Calculations on AlGaNbSb2Sc [Cm] with MACE-MPA-0 (machine-learned potential) yield an atomic volume of 20 Å3/atom. With GGA-PBEsol, we obtain for BInP2 [P3m1] a heat of formation of 0.2 eV per atom. With GGA-PBEsol, we obtain for the (10-10) surface of CoAl [R-3m] (3.9 Å film) an electronic DOS in a window of about ±0.2 eV centered on the Fermi energy of 1.044 states/eV per atom, a DOS spin polarization near EF of -48.30 % and a max. atomic spin moment ms of 1.329 Bohr magnetons. With GW (G₀W₀@PBE), we obtain for Al2SbAs [P-4m2] a computed electronic band gap of 1.3 eV. With r²SCAN+D3(BJ), we obtain for a Ga dopant on a Ge site (site 2 of 2) in a sheet of AsGeSe (sublattice concentration 1/8) an IP of 5.9 eV. Calculations on an atomically thin sheet of BN [P-6m2] (1-layer-thick film) with LDA yield an electron effective mass of 0.89 m₀. As measured, bulk TeZn (F-43m) has a band gap of 2.26 eV. Calculations on zinc-blende TeZn(110) (film thickness 10.9 Å) with HSE06@PBE yield a computed minimum direct energy gap of 2.397 eV. With HSE06@PBE, we obtain for AsGa2InP2(010) [Cm] (film thickness 8.0 Å) a CBM depth below vacuum of 3.7 eV.